DFT results

We ran r2SCAN+D4 on Ge2Sb2S5 (P-3m1) and found that its cell volume per atom is 23.2 Å3/atom.
We ran HSE06 on MgB9N (R-3m) and found that its cell volume per atom is 7.8 Å3/atom. In the lab, MgB9N (R-3m) shows a volume of 7.96 Å³/atom (293 K, diffraction).